First-principles data

Hg_Au in Ga2AuMg2 in C2/m, monoclinic (on 1 of 6 sublattice sites) was studied in TM (remark: doubtful: it includes the strain energy of another functional's geometry), where its substitution energy equals 0.8 eV.

Neutral O_i in MoTi4Si3 in Cmmm, orthorhombic (supercell size: 32 atoms, reference: pure elements) was studied in r²SCAN, where its formation enthalpy equals -3.6 eV.

the Te (010) surface in P2_12_12_1, orthorhombic (slab thickness = 17.0 Å) was studied in HSE (remark: doubtful), where its calculated minimum direct energy gap equals 1.097 eV. In experiments on bulk Te (trigonal, P3121), the band gap is 0.32 eV (quoted from earlier literature).

the Ni3Pt (11-20) surface in R-3m, rhombohedral (slab thickness = 3.9 Å) was studied in LDA, where its net magnetization equals 0.7 μB per atom.